Simulation summary

When neutral interstitial sodium in monoclinic AlNa3P2 (space group C2/c, #15) (24-atom cell, μi = μi(pure element)) is calculated with GGA-PBE (remark: doubtful: it includes the strain energy of another functional's geometry), the formation energy is 1.17 eV.
In experiments on bulk BiSbSe2Te (tetradymite solid solution, R-3m), the band gap is 0.3 eV (77 K, scanning tunneling spectroscopy). We ran PBE0@PBE on a freestanding sheet of monoclinic BiSbSe2Te (space group C2/m, #12) (layer number N = 1) and found that its theoretical smallest direct gap is 2.287 eV.
When the (010) surface of NbMo5 (space group Cmmm) (6.7 Å film) is calculated with GGA-PBEsol, the surface energy is 3.10 J/m2.
In experiments on AlN (P63mc), the longitudinal speed of sound is 10.92 km/s (single crystal, average of measured single-crystal elastic constants) and the Debye temperature is 966 K (single crystal, from elastic constants, average of measured single-crystal elastic constants). In experiments on AlN (wurtzite, P63mc), the transverse speed of sound is 6333 m/s. When cubic aluminum nitride (space group F-43m, #216) is calculated with GGA-PBEsol, the longitudinal speed of sound in a polycrystal is 10.56 km/s, the transverse speed of sound in a polycrystal is 6.074 km/s and the elastic Debye temperature is 917.5 K.
We ran DFT-LDA on a film with its surfaces parallel to the (111) planes of rhodium (around 11 Å in thickness) and found that its work function is 5.57 eV.
When the (100) tetragonal CuBiSeO surface (space group P4/nmm, #129) (7.9 Å slab) is calculated with r2SCAN meta-GGA (remark: doubtful: it includes the strain energy of another functional's geometry), the surface energy is 0.48 J/m2.
When the (110) zinc blende gallium bismuthide surface (9.0 Å slab) is calculated with GGA-PBE, the electron affinity is 3.94 eV.
We ran GGA-PBEsol on orthorhombic Co2Hf3Si3 (space group Cmcm, #63) and found that its volume is 14.8 Å³/atom.
When tetragonal Ir3V (space group I4/mmm, #139) is calculated with PET-MAD-S 1.6 (machine-learned potential), the formation energy is -0.43 eV/atom.
We ran GGA-PBEsol on a lead dopant on a gallium site in gallium arsenide (on 1 of 16 sublattice sites) and found that its lattice constant a is 5.745 Å, its mean distance from the doped site to its 4 nearest neighbours is 2.722 Å and its change in volume per atom is 2.920 %.
We ran GGA-PBEsol on the (001) monoclinic Sn4Ge3 surface (space group C2/m, #12) (18.5 Å slab) and found that its work function is 4.13 eV.
When the (100) monoclinic Au5Mn2 surface (space group C2/m, #12) (13.5 Å slab) is calculated with GGA-PBEsol, the theoretical band gap is 0.00 eV.
When cubic CsPbF3 (space group Pm-3m) is calculated with PET-MAD-S 1.6 (machine-learned potential), the bulk modulus is 43 GPa.
We ran r2SCAN meta-GGA on the (11-20) trigonal GaIn2As3 surface (space group P3m1, #156) (8.4 Å slab) (remark: doubtful: it includes the strain energy of another functional's geometry) and found that its surface energy is 0.55 J/m2.
When cubic ordered GaAs0.25P0.75 (space group P-43m, #215) is calculated with GFN1-xTB (tight binding), the bulk modulus is 66 GPa.
When monoclinic Sn3ZrSe7S (space group Cm, #8) is calculated with r2SCAN+D3(BJ), the volume is 25.9 Å³/atom.
When the (010) orthorhombic NiCoFe surface (space group Imm2, #44) (5.3 Å slab) is calculated with GGA-PBEsol, the surface energy is 2.80 J/m2.
When the (010) monoclinic ordered Cd0.6Zn0.4S surface (space group Cm, #8) (6.0 Å slab) is calculated with HSEsol, the theoretical band gap is 2.88 eV.
When trigonal Ti2HfSr3O9 (space group P-3m1, #164) is calculated with SevenNet-l3i5 (machine-learned potential), the formation energy is -3.21 eV/atom.
Measurements on NiSi (Pnma) find a work function of 4.7 eV. When the (100) MnP-type nickel monosilicide surface (5.1 Å slab) is calculated with GGA-PBEsol, the work function is 4.96 eV.
We ran DFT-LDA on the (001) cubic rubidium fluoride surface (space group Fm-3m, #225) (16.4 Å slab) and found that its electron affinity is 0.89 eV.
When the (111) fluorite-type strontium fluoride surface (16.6 Å slab) is calculated with GGA-PBEsol, the electron affinity is 1.24 eV.
When a freestanding sheet of monoclinic VHfS4 (space group C2/m, #12) (layer number N = 1) is calculated with PBE+D3(BJ), the work function is 5.82 eV.
When the (110) orthorhombic Zn2NiPt surface (space group Pmmm, #47) (10.7 Å slab) is calculated with r2SCAN meta-GGA, the work function is 4.94 eV.
When the (100) surface of AuCu2Sn3 (space group C2/m) (10.9 Å film) is calculated with GGA-PBEsol, the surface energy is 0.85 J/m2.
When neutral lithium in an interstitial position in rhombohedral ordered In0.5Al1.5O3 (space group R3, #146) (40-atom cell, μi = μi(pure element)) is calculated with GGA-PBEsol (remark: doubtful: it includes the strain energy of another functional's geometry), the formation energy is 0.72 eV.
When hexagonal Rh6LuLaB4 (space group P6/mmm, #191) is calculated with GGA-PBE, the elastic constant C33 is 311.3 GPa, the elastic constant C44 is 93.03 GPa, the highest zone-centre vibration of the computed cell is 641.6 cm⁻¹, the energy of mixing from LaRh3B2 and LuRh3B2 in the P6/mmm structure is 7.915 meV/atom, the Poisson's ratio (Hill average) is 0.281 and the longitudinal speed of sound in a polycrystal is 5.883 km/s.
When a neutral vacancy on the sulfur sublattice in a sheet of gallium(II) sulfide (36-site supercell) is calculated with PBE+D3(BJ), the ionization energy is 5.78 eV.
We ran r2SCAN+D3(BJ) on a freestanding sheet of trigonal CaH2O2 (space group P-3m1, #164) (layer number N = 1) and found that its height between the outermost atoms is 4.209 Å and its lattice constant a is 3.585 Å.
When the (010) surface of cotunnite-type CaH2 (space group Pnma) (3.5 Å film) is calculated with DFT-LDA, the ionization energy is 5.63 eV.
We ran GGA-PBEsol on the (11-20) surface of AuCd (space group P-6m2) (9.1 Å film) and found that its work function is 4.34 eV.
When the (010) surface of Ti2CN (space group Pmmn) (4.2 Å film) is calculated with PET-OMAD-S (machine-learned potential), the surface energy is 1.77 J/m2.